| crystal | symmetry | measured | functional | remark | result |
|---|---|---|---|---|---|
| monoclinic Sc2Sn2O7 | P21/c | - | HSE06 | - | calculated least direct gap 4.16 eV |
| rhombohedral Ba2BiNbO6 | R-3 | Ba2BiNbO6 (double perovskite, R-3): smallest direct gap 3.24 eV (film, UV-vis transmission and reflection) | HSE06 | - | calculated least direct gap 3.18 eV |
| phenacite-type Ge3N4 | - | Ge3N4 (phase not stated): density 5.25 g/cm³ (300 K) | HSE06 | - | calculated least direct gap 3.74 eV; density 5.29 g/cm³; energy above competing phases -87 meV/atom |
| orthorhombic GaNb3O9 | Pmma | - | HSE06 | - | calculated least direct gap 3.77 eV; calculated band gap with spin-orbit coupling 3.71 eV |
| Tb2SnSe4 | P2/m | - | HSE06 | 4f levels left out | calculated least direct gap 1.85 eV; calculated band gap with spin-orbit coupling 1.54 eV |
| clinopyroxene CaZnGe2O6 | - | - | HSE06 | - | calculated least direct gap 4.70 eV; calculated band gap with spin-orbit coupling 4.55 eV; density 4.76 g/cm³; energy above competing phases 18 meV/atom |
| orthorhombic Ba2YInTe5 | Cmc21 | band gap 1.36 eV (powder, diffuse reflectance) | HSE06 | - | calculated least direct gap 1.47 eV; density 5.58 g/cm³; energy above competing phases 2 meV/atom |
| monoclinic RbSnH | P21/m | - | HSE06 | - | calculated least direct gap 1.02 eV |
| orthorhombic CaZrO3 | Pnma | - | HSE06 | - | calculated least direct gap 5.64 eV |
| Al2Te2Se | Imm2 | - | HSE06 | - | calculated least direct gap 2.71 eV; calculated band gap with spin-orbit coupling 2.59 eV |
| orthorhombic LiBr·H2O | Cmcm | - | HSE06 | - | calculated least direct gap 5.74 eV |
| pyrochlore Gd2Zr2O7 | - | - | HSE06 | - | calculated least direct gap 4.79 eV; calculated band gap with spin-orbit coupling 4.69 eV; density 6.87 g/cm³; energy above competing phases 15 meV/atom |